Calculated properties

ideal β-cristobalite germanium(IV) oxide in Fd-3m, under biaxial strain of +1% in the (110) plane by DFT-PBEsol → atomic volume 22 Å³ per atom [expt.: unstrained GeO2 (P42/mnm): volume 9.20 Å³/atom (diffraction)]